brucite MgH₂O₂ by MACE-MPA-0+D3(BJ) (machine-learned potential) -> volume 8.0 A^3/atom; vs measured: volume = 8.20 Å³/atom (diffraction)
GeSiC₂ (space group #160), under biaxial strain of +1% in the (0001) plane by DFT-PBEsol -> volume 11.8 A^3/atom